Simulation summary

Within B1WC, RbBr2 (rubidium bromide) [No. 139] is found to have a computed band gap of 3.24 eV.
In the lab, LaAlO3 (R-3c) shows a formation enthalpy of -1801.6 kJ/mol, or -3.7345 eV/atom (perovskite, 298 K). Within PBEsol, rhombohedral lanthanum aluminium oxide [No. 167] is found to have an energy of formation of -3.40 eV/atom.
Measurements on ZrO2 (monoclinic, P21/c) find a smallest direct gap of 5.3 eV (electron energy loss spectroscopy). Within HSE06, ferroelectric orthorhombic zirconium(IV) oxide is found to have a computed smallest direct gap of 5.615 eV.
Nb2S5 [C2/c] was studied in PBEsol+DMFT, where its computed band gap equals 0.68 eV.
CsCuS (cesium copper sulfide) [No. 63] was studied in HSE06 (remark: doubtful: two programs disagree under PBEsol), where its lattice constant b equals 12.05 Å.
Within r²SCAN, the Hf-Ga-Al compound HfGaAl [No. 74] is found to have an electron-phonon coupling constant λ of 0.108 and an electrons' mean free path at 300 K of 16.92 nm.
Within PBEsol, LaSH [No. 187] (remark: without LO-TO splitting) is found to have a top optical phonon of 1131 cm-1.
Within PET-MAD-S 1.6 (machine-learned potential), CaCuO2 [P4/mmm] (+0.75% uniaxial strain along [110]) is found to have a lowest optical phonon at the zone centre (negative if imaginary) of 117.1 cm⁻¹.